DFT results

cubic Cs₂RuCl₆ in Fm3̄m, No. 225 was studied in GGA-PBEsol, where its largest single-site spin moment (m_max) equals 1.373 μ_B.

Within GGA-PBE, cubic Au in Fm3̄m, No. 225 is found to have a bulk modulus B of 146 GPa. In the lab, it shows a bulk modulus of 167 GPa (fcc, 298 K).

Within GGA-PBEsol, tetragonal Ti₂HfCN₂ in I4mm, No. 107 ((001) biaxial strain, ε = +1.2%) is found to have a theoretical Eg of 0.00 eV.

Within revPBE, hexagonal InTe in P6₃/mmc, No. 194 (remark: doubtful: it includes the strain energy of another functional's geometry) is found to have an energy relative to the I4/mcm phase of 34.12 meV per atom.

B2 NiAl (lattice fixed to that of IrAl) was studied in MACE-MPA-0 (machine-learned potential), where its bulk modulus B equals 81 GPa. In experiments on unstrained NiAl (Pm-3m), the bulk modulus is 158 GPa.

Within MACE-MPA-0 (machine-learned potential), monoclinic WTa₅Cr₂N₈ in C2/m, No. 12 is found to have a volume of 10.2 A^3/atom.

LaFeO3 in P3m1 was studied in rSCAN (remark: doubtful: it includes the strain energy of another functional's geometry), where its ΔHf equals -2.42 eV/atom. Experiment gives LaFeO3 (Pnma) a formation enthalpy of -1374 kJ/mol (298 K).

Within GW (G0W0 from PBE), trigonal InBN₂ in P3m1, No. 156 is found to have a theoretical Eg^dir of 1.523 eV.

ScInN2 in R-3m was studied in GGA-PBEsol (remark: doubtful: it includes the strain energy of another functional's geometry), where its ΔHf equals -0.92 eV/atom.

Within GGA-PBE, trigonal Li₁₈Pb₅Si₃ in P3m1, No. 156 is found to have a density of 4.341 g/cc, a mean nearest-neighbour distance of 2.698 Å, an a of 4.641 Å, a lattice parameter c of 25.53 Å and a mean first-shell distance at the Pb site of 3.025 Å.

Cr6PGe5 in R32 was studied in GGA-PBEsol, where its volume equals 13.1 A^3/atom.

Within GGA-PBE, monoclinic HfZrO₄ in Pc, No. 7 ((100) biaxial strain, ε = +0.5%) is found to have a volume of 11.5 A^3/atom.

monoclinic Hf₄Se₅Te₃ in Cm, No. 8 (46% unlike-species pairs, Cm ordering) was studied in r²SCAN, where its theoretical Eg equals 0.00 eV.

Within GGA-PBEsol, trigonal In₂PN in P3m1, No. 156 (3 GPa) is found to have a theoretical Eg of 0.00 eV.

Within PET-OMAD-S (machine-learned potential), cubic NiGe in Pm3̄m, No. 221 is found to have a bulk modulus B of 140 GPa.

Within MACE-MPA-0 (machine-learned potential), cubic perovskite BiAlO₃ in Pm3̄m, No. 221 (starting from the Pm-3m structure) is found to have a volume of 11.0 A^3/atom.

monoclinic AlCl₃ in C2/m, No. 12 (4 GPa) was studied in HSE06@PBE, where its theoretical Eg equals 6.27 eV.

Mg4SnSiO8 in F-43m was studied in LDA, where its conduction-band effective mass equals 0.32 m_0.

orthorhombic NdBO₃ in Pnma, No. 62 (3 GPa) was studied in GGA-PBEsol, where its a equals 5.519 Å, its b-axis length equals 4.982 Å, its lattice parameter c equals 8.066 Å, its density equals 6.082 g/cc and its mean nearest-neighbour distance equals 1.566 Å. Experiment gives NdBO3 (Pnma) a = 5.735, b = 5.056, c = 8.092 Å (diffraction, on the paper's own axes).

Within BLYP, rhombohedral NbSn₃S₈ in R3̄m, No. 166 is found to have a ΔHf of -0.49 eV/atom.

ScHg3C in Pm-3m was studied in LDA, where its density equals 11.36 g/cc, its mean nearest-neighbour distance equals 2.482 Å, its a equals 4.584 Å and its average distance from the Hg site to its 2 nearest neighbors equals 2.292 Å.

Zr2TiC in P63/mmc was studied in LDA, where its N(E) within ~0.2 eV of EF equals 0.635 states/eV per atom.

Within GGA-PBE, orthorhombic Ge₂BiGa₃Se₈ in C222, No. 21 is found to have a N(E) within ~0.4 eV of EF of 0.301 states/eV per atom.

Within SevenNet-0 (machine-learned potential), rhombohedral Al₇PAs₆ in R3m, No. 160 is found to have a ΔHf of -0.52 eV/atom.